DFT results

Task: estimate the r²SCAN result for MnPd$_7$ (Fm$\bar{3}$m).
Answer: incompressibility 175 GPa

Task: estimate the r2SCAN+rVV10 result for TlBSe3 (Cc).
Answer: incompressibility 27 GPa

Q: What does r2SCAN+rVV10 give for Pd$_5$Te (C2/m)?
A: The incompressibility is 157 GPa.

Q: What does r²SCAN give for CoV$_2$S$_4$ (C2/m)?
A: The incompressibility is 80 GPa.

Q: What does r²SCAN give for CuAu-ordered GaAs$_{0.5}$P$_{0.5}$?
A: The incompressibility is 80 GPa.

As measured, NaCrSi2O6 (C2/c) has a bulk modulus of 134 GPa (with a fitted pressure derivative of 2.0, by high-pressure x-ray diffraction, on a single crystal).
Task: estimate the r2SCAN+U result for NaCrSi$_2$O$_6$ (C2/c).
Answer: incompressibility 133 GPa

Q: What does GGA-PBEsol give for ScTi$_2$Al$_5$ (P4/mmm)?
A: The incompressibility is 102 GPa.

Task: estimate the r²SCAN result for KCuScTe$_3$ (Cmcm).
Answer: incompressibility 24 GPa

Task: estimate the r2SCAN+rVV10 result for Ba$_4$In$_2$Te$_2$S$_5$ (P4/mbm).
Answer: incompressibility 39 GPa

Q: What does r²SCAN give for Ca2AlTaO6 (P21/c)?
A: The incompressibility is 192 GPa.

Q: What does r²SCAN give for In2SbP (R3m)?
A: The incompressibility is 52 GPa.

As measured, C (P63/mmc) has a bulk modulus of 33 GPa (graphite, 298 K).
Task: estimate the r2SCAN+rVV10 result for graphite (carbon) (P6$_3$/mmc).
Answer: incompressibility 165 GPa

Q: What does r²SCAN give for Ca$_6$SnO$_8$ (Fm$\bar{3}$m)?
A: The incompressibility is 108 GPa.

Task: estimate the GGA-PBEsol result for ZrTa$_3$N$_4$ (Pm$\bar{3}$m).
Answer: incompressibility 335 GPa

Task: estimate the r²SCAN result for Pd$_8$Au$_2$Al (C2/m).
Answer: incompressibility 177 GPa

Task: estimate the r²SCAN result for Sr$_2$Al$_7$Ge (P4mm).
Answer: incompressibility 58 GPa

Task: estimate the r2SCAN+rVV10 result for La$_3$RuAg (Cmcm).
Answer: incompressibility 41 GPa

Q: What does r²SCAN give for HfPtAl (P$\bar{6}$2m)?
A: The incompressibility is 175 GPa.

Task: estimate the r²SCAN result for CaBi$_2$O$_6$ (P$\bar{3}$1m).
Answer: incompressibility 91 GPa

Task: estimate the r2SCAN+U result for MgMnO$_3$ (R$\bar{3}$).
Answer: incompressibility 182 GPa

Task: estimate the r²SCAN result for Ba$_8$ZrNb$_{19}$O$_{36}$ (P4/mmm).
Answer: incompressibility 193 GPa

Task: estimate the r²SCAN result for Cs2CdSnTe4 (I-42m).
Answer: incompressibility 16 GPa

Task: estimate the r²SCAN result for MnCr$_2$Se$_2$S$_2$ (F$\bar{4}$3m).
Answer: incompressibility 79 GPa

Q: What does r2SCAN+rVV10 give for K$_6$MgTe$_4$ (P6$_3$mc)?
A: The incompressibility is 17 GPa.

Task: estimate the r²SCAN result for LaRh$_6$Si$_4$ (P$\bar{6}$m2).
Answer: incompressibility 210 GPa

Task: estimate the r²SCAN result for Au$_4$SnO$_4$ (P4$_2$/n).
Answer: incompressibility 72 GPa

Q: What does r²SCAN give for TiRh$_2$ (Cmmm)?
A: The incompressibility is 231 GPa.

Q: What does r²SCAN give for TiCrB$_4$ (P6/mmm)?
A: The incompressibility is 245 GPa.

Task: estimate the r²SCAN result for Fe4GaAl3 (Pmmm).
Answer: incompressibility 141 GPa

Q: What does r2SCAN+rVV10 give for RbCaBrCl$_2$ (P4mm)?
A: The incompressibility is 24 GPa.

Q: What does r²SCAN give for Gd(CN$_2$)F (Cmcm)?
A: The incompressibility is 87 GPa.

Q: What does r²SCAN give for LaZn$_2$ (Imma)?
A: The incompressibility is 50 GPa.